CuMg4O5 (space group C2/m), (10-2) surface; r²SCAN+U; surface energy per unit area 0.9 J/m2
In2(CN2)3 (space group C2/m); HSE06 hybrid DFT; theoretical direct gap E_g^dir 3.68 eV; theoretical band gap including spin-orbit coupling 3.51 eV
CsInO2 (space group R-3m), (10-11) surface; r2SCAN meta-GGA; surface energy per unit area 0.2 J/m2
NiNb3F18 (space group R32); r²SCAN+rVV10; crystal density 3.98 g/cc; energy relative to competing phases 43 meV/atom; E_coh per atom 4.94 eV atom⁻¹
CoSc9Ga2Ta3Nb9O48 (space group P1); r2SCAN meta-GGA; volume per atom 11 Å^3/atom
Cd27Be6Ga2S35 (space group P1); r²SCANh; theoretical E_g 1.1 eV
Hg2Zn2Se3S (space group C2); HSEsol; magnetization M 0.0 μ_B/atom
RbSbTeO6 (space group P-31c); r2SCAN meta-GGA; magnetization M 0.0 μ_B/atom
ZnRh2O4 spinel; r2SCAN meta-GGA; volume per atom 11 Å^3/atom; vs experiment: volume = 11.12 Å³/atom (diffraction)
CsTi28B32O8N8 (space group P3m1); r²SCAN+rVV10; elongation of the crystal's equilibrium form 1; flatness of the Wulff construction 8.13; surface area fraction of the dominant form on the equilibrium crystal shape 79 %; average surface energy of the equilibrium crystal shape 0.75 J/m2; sphericity of the equilibrium crystal shape 0.48
ordered In0.75Al1.25O3 (space group Ia-3d); HSE06 hybrid DFT; theoretical direct gap E_g^dir 4.29 eV
TiO(SO4) (space group P4/n), (101) surface; r²SCAN+U+rVV10; surface energy per unit area 0.8 J/m2
Al2Zr2S2F7 (space group I4/mmm); r2SCAN meta-GGA; volume per atom 14 Å^3/atom
MgScInS4 (space group P2/c); r²SCAN+rVV10; heat of formation -1.5 eV atom⁻¹
Hf3NbC4 (space group Pm-3m); r2SCAN meta-GGA; heat of formation -1.0 eV atom⁻¹
CaBi2O(BO3)2 (space group Pnma); r²SCAN+rVV10; crystal density 6.55 g/cc; energy relative to competing phases -8 meV/atom; E_coh per atom 5.63 eV atom⁻¹
SrGa2O4 (space group I-4); r2SCAN meta-GGA; shear modulus G 29 GPa; modulus of elasticity 75 GPa
FeBeAl (space group C2); r2SCAN meta-GGA; volume per atom 11 Å^3/atom
Y5Te4Se4 (space group C2/m), (001) surface; r²SCAN+rVV10; E_vac − E_F 6.8 eV
LiCuAl2 (space group Fm-3m), (331) surface; r2SCAN meta-GGA; surface energy per unit area 0.8 J/m2
LiScTe2 (space group R-3m); r2SCAN meta-GGA; heat of formation -1.4 eV atom⁻¹
ZnNiP2S6 (space group Cc); r²SCAN+rVV10; shear modulus G 23 GPa; modulus of elasticity 57 GPa
Ca2MoRe2O12 (space group C2/c); r2SCAN meta-GGA; heat of formation -2.3 eV atom⁻¹
Ba4Zn6As6O (space group P-4m2); r²SCAN+rVV10; magnetization M 0.0 μ_B/atom